First-principles data

Formula & Symmetry & Case & expt. & Theory & Remark & Result \\
\hline
Hg4MgSeTe4 & I-4 & - & - & PBE & - & mean atomic volume 35 Å³ per atom \\
tetragonal lead ruthenium tin oxide Pb₂RuSnO₆ & I4/m & - & - & PBE & - & DOS within ~0.2 eV of E$_F$ 0.432 states/eV per atom; degree of spin polarisation around E$_F$ -92.17 %; maximum atom-resolved spin moment 1.394 Bohr magnetons \\
GaP (gallium monophosphide) & R$\bar{3}$m & - & GaP (sphalerite, F-43m): formation enthalpy = -24.9 kcal/mol (298 K, from cell with black phosphorus, emf) & PBE & - & ΔE$_f$ -0.3 eV atom⁻¹ \\
CdB$_2$ZrO$_6$ & R$\bar{3}$ & - & - & HSE06@PBE & - & calculated VBM–CBM gap 5.4 eV \\
Nb$_3$CN$_2$ & P$\bar{6}$m2 & ε$_{biax}$ = -3% in the (0001) plane & - & PBE & - & out-of-plane strain normal to (0001) 1.025 % \\
PtOTe & P3m1 & - & - & rVV10 & - & a 3.712 Å; unit cell dimension c 4.368 Å; ρ$_{calc}$ 10.79 g/cm^3; mean NN distance 2.458 Å \\
SnGeHf$_2$O$_6$ & - & free-standing 2D crystal, ε$_{biax}$ = +1% in plane & - & PBEsol & doubtful & IP 5.9 eV \\
RuNiSi$_2$ & P2$_1$ & uniaxial strain ε = +0.8% along [001] & - & MACE-MPA-0+D3(BJ) (machine-learned potential) & - & E(ε) − E(0) 0.515 meV per atom; σ$_{uniaxial}$ (tensile > 0) 1.746 GPa \\
Fe$_2$Pt$_3$Ni$_3$ & Pmmm & - & - & PBEsol & - & DOS within ~0.2 eV of E$_F$ 0.871 states/eV per atom; degree of spin polarisation around E$_F$ -58.45 %; maximum atom-resolved spin moment 3.034 Bohr magnetons \\
Hf$_3$Ta$_2$NbC$_6$ & C2/m & ε$_{biax}$ = +2% in the (001) plane & - & PBE & - & maximum first-shell Hf–neighbour separation r$_{max}$ 2.332 Å; out-of-plane strain normal to (001) -1.217 % \\
PtAs$_2$ (platinum diarsenide) & C2/c & - & - & LDA & - & lowest zone-center optical phonon frequency (negative if imaginary) 61.58 cm-1 \\
MgCu4O5 & R3m & - & - & PBE & - & ρ$_{calc}$ 5.063 g/cm^3; mean NN distance 1.957 Å; a 3.224 Å; unit cell dimension c 39.18 Å; average distance from the Cu site to its 4 nearest neighbors 1.970 Å \\
beta-trisilicon tetranitride & P6$_3$/m & under an applied pressure of 6 GPa & Si3N4 (P63/m) at ambient pressure: a = 7.604, c = 2.906 Å (295 K, diffraction); Si3N4 (β, P63/m) at ambient pressure: density = 3.19 g/cm³ (x-ray diffraction) & PBEsol & - & a 7.585 Å; unit cell dimension c 2.898 Å; ρ$_{calc}$ 3.226 g/cm^3; mean NN distance 1.728 Å; shortest N–neighbor distance in the first coordination shell 1.725 Å; maximum first-shell N–neighbour separation r$_{max}$ 1.734 Å \\
SnPtS4 & P3m1 & +1.6% biaxial strain in the (0001) plane & - & PBE+D3(BJ) & - & out-of-plane strain normal to (0001) -1.759 % \\
HfZrWN3 & P3m1 & - & - & SevenNet-l3i5 (machine-learned potential) & - & mean atomic volume 11 Å³ per atom \\
rock salt argentous fluoride & - & +1% biaxial strain parallel to (110), zero out-of-plane strain & - & PBEsol & - & mean NN distance 2.452 Å; shortest F–neighbor distance in the first coordination shell 2.452 Å; maximum first-shell F–neighbour separation r$_{max}$ 2.464 Å \\
ordered Pd$_2$Ge$_{0.5}$Si$_{0.5}$ & P$\bar{6}$m2 & using the Ni$_4$GeSi cell parameters & - & r2SCAN & - & mean NN distance 2.335 Å; mean first-shell distance at the Pd site 2.533 Å \\
Y$_2$ScAlN$_4$ & P4mm & - & - & PET-OMAD-S (machine-learned potential) & - & lowest zone-center optical phonon frequency (negative if imaginary) -254.0 cm-1 \\
MgZnCr$_2$O$_8$ & P2 & - & - & PBE & - & ΔE$_f$ -1.7 eV atom⁻¹ \\
ScGa2In3N6 & C2/m & +2% uniaxial strain along [001] & - & PBEsol & - & mean atomic volume 11 Å³ per atom \\
B$_2$NSb & P$\bar{6}$m2 & - & - & rev-vdW-DF2 & - & mean atomic volume 16 Å³ per atom \\
Cu$_3$Co & Fm$\bar{3}$m & - & - & PBE & not the ground state & lowest zone-center optical phonon frequency (negative if imaginary) 173.1 cm-1 \\
GeSiO4 & I-4 & - & - & PBE & - & calculated smallest direct gap 5.158 eV \\
Ag$_3$CuAl$_8$ & C222 & - & - & PBE & - & mean atomic volume 17 Å³ per atom \\
Pd$_4$PbSi & Pmmn & - & - & r2SCAN & doubtful: it includes the strain energy of another functional's geometry & ΔE$_f$ -0.4 eV atom⁻¹ \\
Hf2GeSiO8 & I-4 & - & - & WC & - & mean atomic volume 10 Å³ per atom \\
In2PAs & P3m1 & - & - & GFN1-xTB (tight binding) & - & mean atomic volume 27 Å³ per atom \\
PtPdGeSi & Pmc2$_1$ & uniaxial strain ε = -0.8% along [001] & - & r2SCAN & - & maximum first-shell Pt–neighbour separation r$_{max}$ 2.967 Å; mean transverse normal strain 0.265 % \\
rock salt caesium bromide & - & - & - & r2SCAN & - & mean atomic volume 49 Å³ per atom \\
ordered CdTe$_{0.5}$Se$_{0.5}$ & Cm & - & - & HSE06@PBE & - & calculated VBM–CBM gap 1.2 eV \\
T′-lanthanum copper oxide & I4/mmm & - & - & PW91 & - & calculated VBM–CBM gap 0.0 eV \\
NaAgO & F$\bar{4}$3m & - & NaAgO (I-4m2): volume = 17.37 Å³/atom (diffraction) & SevenNet-0 (machine-learned potential) & - & mean atomic volume 15 Å³ per atom \\